{"compound": "monoclinic MoS2Se2Sn", "space_group": "No. 12", "method": "rVV10", "remark": "without LO-TO splitting", "maximum zone-center phonon frequency (no LO-TO splitting) [cm⁻¹]": 300}
{"compound": "rhombohedral Co2O6ScTa", "space_group": "No. 146", "method": "PBEsol", "remark": "doubtful: the cells may be in different spin or electronic states, so their differences needn't come from the stated change; without LO-TO splitting", "maximum zone-center phonon frequency (no LO-TO splitting) [cm⁻¹]": 705}
{"compound": "trigonal Ag7Cu2Sn3", "space_group": "No. 156", "method": "PET-OMat-S (machine-learned potential)", "remark": "without LO-TO splitting", "maximum zone-center phonon frequency (no LO-TO splitting) [cm⁻¹]": 183}
{"compound": "orthorhombic AgCdTi4", "space_group": "No. 59", "method": "r²SCAN", "remark": "without LO-TO splitting", "maximum zone-center phonon frequency (no LO-TO splitting) [cm⁻¹]": 282}
{"compound": "monoclinic Ga2O7Si2", "space_group": "No. 12", "system": "fixed In2Si2O7 cell", "method": "PBEsol", "remark": "without LO-TO splitting", "maximum zone-center phonon frequency (no LO-TO splitting) [cm⁻¹]": 1093}
{"compound": "orthorhombic Al3Ge3Ir2Rh4", "space_group": "No. 47", "method": "PBEsol", "remark": "without LO-TO splitting", "maximum zone-center phonon frequency (no LO-TO splitting) [cm⁻¹]": 341}
{"compound": "CsRb3Gd4Te8", "space_group": "R-3m", "method": "HSE06", "remark": "without LO-TO splitting", "maximum zone-center phonon frequency (no LO-TO splitting) [cm⁻¹]": 145}
{"compound": "TaMoSi2", "space_group": "R-3m", "method": "PET-MAD-S 1.6 (machine-learned potential)", "remark": "without LO-TO splitting", "maximum zone-center phonon frequency (no LO-TO splitting) [cm⁻¹]": 368}
{"compound": "tetragonal Bi4Br2O6Sr", "space_group": "No. 139", "method": "HSE06+D3(BJ)", "remark": "without LO-TO splitting", "maximum zone-center phonon frequency (no LO-TO splitting) [cm⁻¹]": 532}
{"compound": "MgAgCl3", "space_group": "P-31m", "method": "PBEsol", "remark": "without LO-TO splitting", "maximum zone-center phonon frequency (no LO-TO splitting) [cm⁻¹]": 302}
{"compound": "tetragonal Cs2HI", "space_group": "No. 127", "method": "r²SCAN", "remark": "without LO-TO splitting", "maximum zone-center phonon frequency (no LO-TO splitting) [cm⁻¹]": 607}
{"compound": "tetragonal Cu2GaTe4Zn", "space_group": "No. 82", "method": "PBEsol", "remark": "without LO-TO splitting", "maximum zone-center phonon frequency (no LO-TO splitting) [cm⁻¹]": 199}
{"compound": "tetragonal AuCu2In2NiTi2", "space_group": "No. 115", "method": "PBEsol", "remark": "without LO-TO splitting", "maximum zone-center phonon frequency (no LO-TO splitting) [cm⁻¹]": 253}
{"compound": "rhombohedral FePd4Si2", "space_group": "No. 166", "method": "PET-OMat-S (machine-learned potential)", "remark": "without LO-TO splitting", "maximum zone-center phonon frequency (no LO-TO splitting) [cm⁻¹]": 281}
{"compound": "Zr2WC2", "space_group": "P4/mbm", "method": "PET-MAD-S 1.6 (machine-learned potential)", "remark": "without LO-TO splitting", "maximum zone-center phonon frequency (no LO-TO splitting) [cm⁻¹]": 558}
{"compound": "orthorhombic AgSScTe", "space_group": "No. 24", "method": "PET-OMat-S+D3(BJ) (machine-learned potential)", "remark": "without LO-TO splitting", "maximum zone-center phonon frequency (no LO-TO splitting) [cm⁻¹]": 344}
{"compound": "cubic CdGeMg", "space_group": "No. 216", "method": "LDA", "remark": "without LO-TO splitting", "maximum zone-center phonon frequency (no LO-TO splitting) [cm⁻¹]": 213}
{"compound": "cubic neptunium monophosphide", "space_group": "No. 221", "method": "PET-OMat-S (machine-learned potential)", "remark": "without LO-TO splitting", "maximum zone-center phonon frequency (no LO-TO splitting) [cm⁻¹]": 183}
{"compound": "tetragonal C4H12Br2CuN20", "space_group": "No. 104", "method": "rVV10", "remark": "without LO-TO splitting", "maximum zone-center phonon frequency (no LO-TO splitting) [cm⁻¹]": 3459}
{"compound": "anatase titanium dioxide", "space_group": "No. 141", "system": "biaxially strained by +2% in the (001) plane, cell otherwise fixed", "method": "PBEsol", "remark": "without LO-TO splitting", "maximum zone-center phonon frequency (no LO-TO splitting) [cm⁻¹]": 567, "experiment": "unstrained TiO2 (anatase, I41/amd): highest zone-centre phonon = 639 cm⁻¹ (powder, Raman)"}
{"compound": "cubic Au2Ga3Zn", "space_group": "No. 224", "method": "HSE06", "remark": "without LO-TO splitting", "maximum zone-center phonon frequency (no LO-TO splitting) [cm⁻¹]": 184}
{"compound": "orthorhombic CPb3", "space_group": "No. 67", "method": "PBEsol", "remark": "without LO-TO splitting", "maximum zone-center phonon frequency (no LO-TO splitting) [cm⁻¹]": 539}
{"compound": "orthorhombic Au5Co", "space_group": "No. 65", "method": "PET-OMat-S (machine-learned potential)", "remark": "not the ground state; without LO-TO splitting", "maximum zone-center phonon frequency (no LO-TO splitting) [cm⁻¹]": 149}
{"compound": "tetragonal Ca3Ga", "space_group": "No. 123", "method": "PET-OMat-S (machine-learned potential)", "remark": "without LO-TO splitting", "maximum zone-center phonon frequency (no LO-TO splitting) [cm⁻¹]": 159}